Computed values

| compound | space group | case | functional | remark | result | lab value |
|---|---|---|---|---|---|---|
| Ag7Al(100) surface | I4/mmm, no. 139 | film 6.1 angstroms in thickness | r²SCAN+SOC | - | vacuum work function 4.3 eV | - |
| YZrN2 | R-3m | Ti substituting for Zr, 1 in 7 | SevenNet-l3i5 (machine-learned potential) | - | energy of substitution 0.6 eV | - |
| NbFe2 | Fd-3m, no. 227 | Zn incorporated on the Fe sublattice, 1 of 16 replaced | DFT-HSE06 | doubtful | total magnetic moment per cell 33.5 Bohr magnetons | - |
| AgZn4 | C2/m, no. 12 | - | DFT-PBEsol | without LO-TO splitting | highest-frequency Γ mode without LO–TO splitting 182 cm-1 | - |
| Sr2NbN3 | C2/c, no. 15 | Hf incorporated on the Nb sublattice, 1 of 4 replaced | DFT-PBEsol | - | computed maximum gap around the Fermi energy 2.196 eV; computed HOMO-LUMO energy gap ΔE_HL 0.000 eV | - |
| tetragonal Sr2NiWO6 | - | Zn incorporated on the Ni sublattice, 1 of 4 replaced | DFT-r2SCAN | - | energy of substitution -0.7 eV | - |
| BeZnS2(010) surface | Pmn21, no. 31 | film 14.5 angstroms in thickness | WC | - | EA 3.2 eV | - |
| WRu3SiGe | I4/mmm, no. 139 | - | DFT-PBEsol | - | volume per atom 13 A^3/atom | - |
| Na3InCl6 | R3, no. 146 | Hg incorporated on the Na sublattice (site 3 of 3), 1 of 9 replaced | DFT-HSE06 | - | a 6.943 Å; lattice constant c 18.60 Å; doped-site bond distance d_avg, averaged over the 6 nearest neighbours 3.041 Å; relative change in volume per atom 1.740 % | - |
| Fr5Br4I | Immm | (100) surface, 5.2 Å film | DFT-r2SCAN | - | E_vac − E_VBM 5.4 eV | - |
| BaAu3Bi3(0001) surface | P63/m, no. 176 | film 7.2 angstroms in thickness | DFT-HSE06 | - | E_vac − E_VBM 4.0 eV | - |
| Ba3Zr2PbO9 | P-3m1, no. 164 | - | DFT-r2SCAN | - | volume per atom 15 A^3/atom | - |
| Pb2Hg2SeS3 | P3m1, no. 156 | - | DFT-r2SCAN | - | E_f -0.4 eV atom⁻¹ | - |
| Ru6Al5P(001) surface | Immm, no. 71 | film 6.3 angstroms in thickness | HSE12s | doubtful: it includes the strain energy of another functional's geometry | surface energy 2.6 J/m² | - |
| Ti4Ag3Au5 | Imm2 | - | DFT-r2SCAN | doubtful: the cell and its end members may not have kept one structure | mixing enthalpy with respect to P4/nmm TiAg2 and P4/nmm TiAu2 -12.06 meV per atom | - |
| FeCo3Pd2(10-10) surface | P-3m1, no. 164 | film 6.8 angstroms in thickness | DFT-PBEsol | - | surface energy 2.2 J/m² | - |
| Mg3VO4 | Cmmm, no. 65 | Ca incorporated on the Mg sublattice (site 1 of 2), 1 of 12 replaced | PBEsol+DMFT | - | highest long-lived on-site d-electron moment in the paramagnetic (PM) phase 2.914 Bohr magnetons; max. instantaneous d moment 2.989 Bohr magnetons | - |
| Co2PdSi2 | P4/mbm, no. 127 | Ge incorporated on the Si sublattice, 1 of 12 replaced | MS0 | - | density of states N(E) averaged over approximately E_F ± 0.4 eV 0.517 states/eV per atom | - |
| NiFe(100) surface | P4/nmm, no. 129 | film 6.1 angstroms in thickness | vdW-DF-cx | - | net magnetization 1.7 μB per atom | - |
| monoclinic CsSnCl3(001) surface | - | film 23.0 angstroms in thickness | DFT-HSE06 | - | computed E_gap 3.4 eV | CsSnCl3 (P21/c): optical gap 3.33 eV (at room temperature, by UV-visible absorption spectroscopy, on a powder) |
| cristobalite-type GeO2 | P41212, no. 92 | neutral vacant Ge site, cell size N_atoms = 24 | PBEsol+SOC | - | computed HOMO-LUMO energy gap ΔE_HL 1.234 eV | - |
| Y2CI2 | R-3m | Ge substituting for C, 1 in 7 | DD-RSH-CAM | - | computed maximum gap around the Fermi energy 1.215 eV; computed HOMO-LUMO energy gap ΔE_HL 1.215 eV | - |
| Ca2Au2PSb | P3m1, no. 156 | - | DFT-HSE06 | doubtful | density of states N(E) averaged over approximately E_F ± 0.4 eV 0.138 states/eV per atom | - |
| ZnTe | P6422, no. 181 | As incorporated on the Zn sublattice, 1 of 12 replaced | DFT-PBEsol | - | energy of substitution 1.9 eV | - |
| Sn3Se4(001) surface | C2/m, no. 12 | film 12.4 angstroms in thickness | DFT-HSE06 | doubtful: it includes the strain energy of another functional's geometry | surface energy 0.3 J/m² | - |
| Sc3PdO(110) surface | Cmcm, no. 63 | film 9.5 angstroms in thickness | DFT-PBEsol | - | density of states N(E) averaged over approximately E_F ± 0.2 eV 0.786 states/eV per atom | - |
| TlI3(010) surface | Pnma, no. 62 | film 15.5 angstroms in thickness | SOGGA | - | E_vac − E_VBM 6.0 eV | - |
| Cs2NaAlF6 | Fm-3m, no. 225 | neutral vacant Al site, cell size N_atoms = 40 | DFT-r2SCAN | - | computed maximum gap around the Fermi energy 8.143 eV; computed HOMO-LUMO energy gap ΔE_HL 0.000 eV | - |
| RuCd2C6N6 | P-31m, no. 162 | - | optB88-vdW | - | computed maximum gap around the Fermi energy 2.674 eV; computed HOMO-LUMO energy gap ΔE_HL 2.674 eV | - |
| Y6VO12 | R-3, no. 148 | - | r²SCAN+rVV10 | - | density of states N(E) averaged over approximately E_F ± 0.4 eV 0.365 states/eV per atom; spin polarisation near the Fermi level -39.48 %; max. atomic spin moment m_s 0.160 Bohr magnetons | - |
| CaCo4As2(100) surface | P42/mnm, no. 136 | film 14.4 angstroms in thickness | HISS | - | density of states N(E) averaged over approximately E_F ± 0.2 eV 0.161 states/eV per atom; spin polarisation near the Fermi level -17.95 % | - |
| TaN | I41md | P substituting for N, 1 in 18 | DFT-PBEsol | - | energy of substitution 2.9 eV | - |